First-principles data

Compound & Symmetry & System & Method & Remark & Result & observed \\
\hline
FeB-type titanium monosilicide & Pnma, no. 62 & +2.4% biaxial strain in the (001) plane & DFT-r2SCAN & - & E(ε) − E(0) 15.99 meV per atom; average of the two in-plane principal stresses (tension taken as positive) 7.159 GPa & - \\
α-trisilicon tetranitride & P31c, no. 159 & -3% biaxial strain in the (0001) plane, other dimensions held & DFT-HSE06 & - & calculated minimum direct energy gap 6.550 eV & unstrained Si3N4 (P31c): optical gap 5.6 eV (powder, diffuse reflectance edge) \\
cubic titanium orthosilicate (TiSiO4) & F-43m, no. 216 & - & DFT-PBEsol & - & E_form -2.87 eV atom⁻¹ & - \\
PtSn2Nb2S10 & Cm & - & PBE+D3(BJ) & - & E_form -0.69 eV atom⁻¹ & - \\
trigonal Sc2TaNbN4 & P3m1, no. 156 & at 10 GPa & DFT-PBE & - & length of lattice vector a 3.051 Å; c 21.00 Å; volumetric mass density 8.236 g cm⁻³; mean distance to the closest neighbouring atom 2.182 Å; minimum first-shell distance around Nb 2.126 Å; d_max from Nb to its first coordination shell 2.247 Å & - \\
hexagonal MnPtGa & P63/mmc, no. 194 & -2.4% biaxial strain in the (0001) plane, other dimensions held & DFT-PBE & - & density of electronic states g(E) within roughly 0.2 eV on either side of the Fermi level 0.493 states/eV per atom; spin polarization around the Fermi energy -36.81 %; largest local spin magnetic moment μ_spin 3.077 μ_B & - \\
cubic perovskite CsHgF3 & - & - & PET-OMat-S (machine-learned potential) & - & cell volume per atom 20.4 Å^3/atom & volume 19.09 Å³/atom (diffraction) \\
rhombohedral BaFe2TiO6 & R3, no. 146 & - & DFT-PBEsol & - & volumetric mass density 5.633 g cm⁻³; mean distance to the closest neighbouring atom 2.003 Å; length of lattice vector a 5.311 Å; c 14.23 Å; mean bond length between the Ti site and its 6 nearest neighbours 1.992 Å & - \\
trigonal Cs2AgGaCl6 & P-3m1, no. 164 & +2.4% uniaxial strain along [0001], other dimensions held & SevenNet-l3i5+D3(BJ) (machine-learned potential) & - & E(ε) − E(0) 1.798 meV per atom; stress along the uniaxial loading direction (positive for tension) 0.810 GPa & - \\
orthorhombic VWC & Pmn21, no. 31 & -0.8% uniaxial strain along [100] & DFT-PBE & - & d_max from V to its first coordination shell 2.060 Å; average transverse strain 0.223 % & - \\
cubic palladium monosilicide (PdSi) & Pm-3m, no. 221 & - & DFT-PBEsol & - & B_0 178 GPa & - \\
monoclinic silver(I) tellurite (Ag2TeO3) & C2/m, no. 12 & -1% uniaxial strain along [100] & DFT-PBEsol & doubtful & m_h* (harmonic average over directions) 1.103 m0 & - \\
monoclinic Ga2AlPAs2 & Cm, no. 8 & +2% biaxial strain in the (001) plane & PET-OMAD-S (machine-learned potential) & - & E(ε) − E(0) 6.386 meV per atom; average of the two in-plane principal stresses (tension taken as positive) 2.338 GPa & - \\
YAlO3 & R-3c & +1.5% biaxial strain in the (0001) plane, other dimensions held & DFT-PBEsol & - & mean distance to the closest neighbouring atom 1.978 Å; minimum first-shell distance around O 1.911 Å; d_max from O to its first coordination shell 1.911 Å & - \\
Rb6Mn2O7 & P21/c & - & DFT-r2SCAN & - & largest local spin magnetic moment μ_spin 2.600 μ_B & - \\
tetragonal Ba2SnTiO6 & P4/mmm, no. 123 & +3% uniaxial strain along [100], other dimensions held & DFT-PBE & - & E(ε) − E(0) 8.688 meV per atom; stress along the uniaxial loading direction (positive for tension) 6.649 GPa & - \\